DFT results

| compound | symmetry | case | functional | result | lab value |
|---|---|---|---|---|---|
| orthorhombic WSnO₄ | - | - | HSE06 hybrid DFT | lattice constant a 5.654 Å; lattice constant b 11.71 Å; lattice constant c 5.030 Å; density 7.313 g/cm³; mean distance to the nearest neighbour 1.881 Å; shortest distance from Sn to its first shell of neighbours 2.184 Å | a = 5.627, b = 11.649, c = 4.997 Å (diffraction, on the paper's own axes) |
| ZnSe (zinc selenide) | #160 | (0001)-plane biaxial strain: +2% | HSE06 hybrid DFT | lattice constant a 4.109 Å; lattice constant c 39.10 Å; density 5.031 g/cm³; mean distance to the nearest neighbour 2.475 Å; shortest distance from Se to its first shell of neighbours 2.473 Å; longest distance from Se to its first shell of neighbours 2.499 Å | unstrained ZnSe (cubic, F-43m): density 5.266 g/cm³ (300 K) |